| Compound | Space group | Theory | Remark | Static relative permittivity | lab value |
|---|---|---|---|---|---|
| fluorite CdF2 | Fm-3m | r²SCAN+D3 | - | 8 | static permittivity = 8 (cubic fluorite, radio-frequency impedance) |
| trigonal Se | - | PBE | - | 10 | static permittivity = 8.5 (trigonal) |
| seligmannite (AsCuPbS3) | - | r²SCAN+rVV10 | - | 20 | static permittivity = 40 (seligmannite, 295 K, at 2 GHz) |
| β-Ga2O3 | C2/m | PBE | - | 12 | static permittivity = 10 (β, monoclinic) |
| CdCl2-type NiCl2 | R-3m | r²SCAN+D4, with HSE06's ε∞ | - | 5 | - |
| BaGa2O8Si2 | C2/c | RPBE | - | 9 | BaGa2O8Si2 (phase not stated): static permittivity = 7.6 (ceramic, microwave frequency) |
| rocksalt BaS | - | HSEsol | - | 13 | static permittivity = 11.3 |
| Ca2H2Mg5O24Si8 | C2/m | BLYP | - | 7 | static permittivity = 7.6 (tremolite) |
| K2Mo3O10 | C2/c | HSEsol | - | 9 | static permittivity = 5.6 (ceramic, microwave, sintered at 520 C) |
| cadmium indium sulfide CdIn2S4 | Fd-3m | revPBE | - | 15 | static permittivity = 17 |
| perovskite FeO3Y | - | PBEsol+U | on the crystal relaxed again in that | 26 | - |
| rocksalt ILi | - | r²SCAN+D4 | - | 17 | static permittivity = 16.85 |